Computed values

lithium antimonide in Fm-3m, cubic; WC; atomic volume 17.3 Å3/atom [expt.: volume 17.64 Å³/atom (diffraction)]
O16Sn7Zr in P1, triclinic; r2SCAN meta-GGA; atomic volume 11.0 Å3/atom
In4AlGaN6 in Pm; HISS; atomic volume 13.5 Å3/atom
BGa3P4 in R3m, rhombohedral; r2SCAN meta-GGA; atomic volume 18.1 Å3/atom